tetragonal Ruddlesden-Popper Sr₃Hf₂O₇
functional: MACE-MPA-0 (machine-learned potential)
volume: 15.0 Å³/atom

InGa₆P₂Sb₅ (space group R3m)
functional: SevenNet-l3i5 (machine-learned potential)
bulk modulus: 43 GPa

Ge₇C (space group P3m1)
functional: r²SCAN
lattice constant a: 3.826 Å
lattice constant c: 12.69 Å
density: 5.371 g/cm³
mean distance to the nearest neighbour: 2.282 Å
shortest distance from C to its first shell of neighbours: 2.014 Å
longest distance from C to its first shell of neighbours: 2.283 Å

InGa₂N₃ (space group Imm2)
functional: GW (G₀W₀@PBEsol)
calculated smallest direct gap: 1.227 eV

Al₂PBi (space group R3̄m), -2.4% (0001) biaxial strain
functional: PBEsol
density of states at the Fermi level: 0.391 states/eV per atom
mean Fermi velocity: 11.05 10⁵ m/s
energy relative to the unstrained cell: 8.879 meV/atom
mean in-plane stress, positive in tension: -3.071 GPa

Pb₂ZrSnO₆ (space group I4/m)
functional: LDA
calculated band gap: 2.25 eV

TaNbCo₄ (space group P6̄m2), +1% (0001) biaxial strain
functional: PBEsol
strain normal to the (0001) plane: -0.798 %

PtCu₄Al₂ (space group R3m), -1.6% [0001] uniaxial strain
functional: PET-OMAD-S (machine-learned potential)
energy relative to the unstrained cell: 1.934 meV/atom
uniaxial stress, positive in tension: -2.987 GPa

Fe (space group Fm3̄m)
functional: LDA
remark: doubtful
elastic constant C44: 284.3 GPa
Poisson's ratio (Hill average): 0.252
longitudinal speed of sound in a polycrystal: 7.983 km/s
transverse speed of sound in a polycrystal: 4.597 km/s
elastic Debye temperature: 715.1 K
experiment: Fe (Im-3m): Poisson's ratio 0.293 (293 K), longitudinal speed of sound 5960 m/s, Debye temperature 467 K (bulk Fe, approximate value); Fe (phase not stated): transverse speed of sound 3240 m/s (Armco iron (commercially pure))

LiScO₂ (space group P6̄m2)
functional: PBE
lowest optical phonon at the zone centre (negative if imaginary): 255.0 cm⁻¹
mean electronic relative permittivity: 3.941
long-wavelength refractive index (mean over directions): 1.985
birefringence (extraordinary less ordinary index): 0.240

HfZr₂Se₆ (space group Immm)
functional: LDA
remark: doubtful
density of states within about 0.2 eV of the Fermi level: 0.390 states/eV per atom

PtNiSi (space group F4̄3m)
functional: PET-OMat-S (machine-learned potential)
lowest optical phonon at the zone centre (negative if imaginary): 176.8 cm⁻¹

MnWB₂ (space group Amm2)
functional: revPBE
remark: doubtful: it includes the strain energy of another functional's geometry
formation energy: -0.45 eV/atom

BaAl₂ (space group Fd3̄m)
functional: WC
calculated band gap: 0.00 eV

Ge4SSe3 (space group Pm), -2.4% biaxial strain in the (001) plane
functional: rev-vdW-DF2
lattice constant a: 4.266 Å
lattice constant b: 3.747 Å
lattice constant c: 10.96 Å
density: 5.302 g/cm³
mean distance to the nearest neighbour: 2.530 Å
shortest distance from S to its first shell of neighbours: 2.444 Å

CdB₄Sn (space group Pmmm)
functional: PET-MAD-S 1.6 (machine-learned potential)
remark: doubtful: it relaxed to a cell whose proportions differ from the given one's by over 8%
volume: 11.9 Å³/atom

HfMoNi (space group Imma)
functional: PBE
density of states within about 0.2 eV of the Fermi level: 1.098 states/eV per atom

Zn₂TiSnO₆ (space group C2/m)
functional: PBE
electron effective mass: 0.40 m_e

Ga3AlP3As (space group Amm2), -1.2% uniaxial strain along [100]
functional: PBE
longest distance from P to its first shell of neighbours: 2.411 Å
mean transverse strain: 0.265 %

hcp Li (space group P63/mmc)
functional: PBEsol
lowest optical phonon at the zone centre (negative if imaginary): 107.1 cm⁻¹

La₂MoSbTe₂ (space group P4̄m2)
functional: LDA (VWN)
calculated band gap: 0.00 eV

α-quartz GeO₂ (space group P3₂21)
functional: PBE
volume: 14.4 Å³/atom
experiment: volume 13.54 Å³/atom (298 K, diffraction)

LuHf₂Zr (space group Pmm2)
functional: PBEsol
density of states within about 0.2 eV of the Fermi level: 0.779 states/eV per atom
mean Fermi velocity: 2.864 10⁵ m/s

CdZnTe₂ (space group P3m1)
functional: PBE
hole mass (harmonic mean over directions): 0.206 m_e